formula & space group & system & method & remark & computed bandgap energy [eV] & experiment \\
\hline
TaSn & - & (001) surface slab, thickness ~11 Å, Pb replacing the outermost Sn atoms & GGA-PBEsol & - & 0.0 & - \\
Cd$_4$ZnO$_5$ & R3m, rhombohedral & - & GGA-PBEsol & - & 0.0 & Cd0.8Zn0.2O (alloy, Fm-3m): optical gap = 2.52 eV (film, Optical gap) \\
β-Ge$_3$N$_4$ & P6$_3$/m, hexagonal & (10-10) surface plane, thickness t = 13.9 Å & GGA-PBEsol & - & 1.0 & - \\
CaMgGa$_2$Al & I-4m2, tetragonal & (1 0 0) surface plane, thickness t = 6.4 Å & MS0 & - & 0.0 & - \\
Mo$_2$Co$_3$Rh$_3$ & Pm, monoclinic & - & HSE06 & - & 0.0 & - \\
NpO2F2 & R-3m & sheet, 1 layer & HSE12s & - & 4.8 & - \\
ThCd2 & P6/mmm & (11-20) surface, 5.0 Å film & HISS & - & 0.0 & - \\
Sr$_3$MgIn & Cmcm, orthorhombic & - & optPBE-vdW & - & 0.0 & - \\
K2NiF4-type Ba$_2$SnO$_4$ & - & - & r²SCAN & - & 3.4 & - \\
V$_2$RhPd$_2$ & I4/mmm, tetragonal & - & r²SCAN & - & 0.0 & - \\
Hf3ZrSeTe7 & Cm & sheet, 2 layers & r2SCAN+rVV10 & - & 0.0 & - \\
Nb$_6$Ni$_7$ & - & (10-11) surface slab, thickness ~8 Å, Zr replacing the outermost Nb atoms & HSE06 & - & 0.0 & - \\
NbPt2 & I4/mmm & (110) surface, 11.9 Å film & HSE06 & - & 0.0 & - \\
Zr4CSb2As & - & (11-20) film, about 7 Å thick & HSE06 & - & 0.0 & - \\
Ca2Zn3Ge & Pmc21 & - & HSE06 & - & 0.0 & - \\
K2MgH4 & I4/mmm & (001) surface, 13.4 Å film & HSE12s & - & 3.6 & - \\
Fe$_2$Ir & Cmcm, orthorhombic & (0 0 1) surface plane, thickness t = 4.0 Å & HSE06 & not the ground state & 0.0 & - \\
HfMoAs & P-62m, hexagonal & (10-10) surface plane, thickness t = 6.1 Å & r²SCAN & - & 0.0 & - \\
CsNa2Li3Bi2 & P3m1 & - & HSE06 & - & 0.4 & - \\
TaNb$_2$C$_2$ & R-3m, rhombohedral & (11-20) surface plane, thickness t = 6.3 Å & HSEsol+SOC & - & 0.0 & - \\
Pd2AgGa & P4/mmm & (110) surface, 4.1 Å film & HSE06 & - & 0.0 & - \\
In$_2$Al$_2$AsSb$_3$ & P1, triclinic & (0 1 0) surface plane, thickness t = 11.0 Å & HSE12s & - & 1.1 & - \\
Ba$_4$PbAt$_4$ & - & (001) surface slab, roughly 11 angstroms thick, using the ordered phase's crystallographic axes, outermost astatine atoms replaced by chlorine & HSE06 & - & 1.0 & - \\
LaPd$_3$RhHg & R3m, rhombohedral & - & HSEsol & - & 0.0 & - \\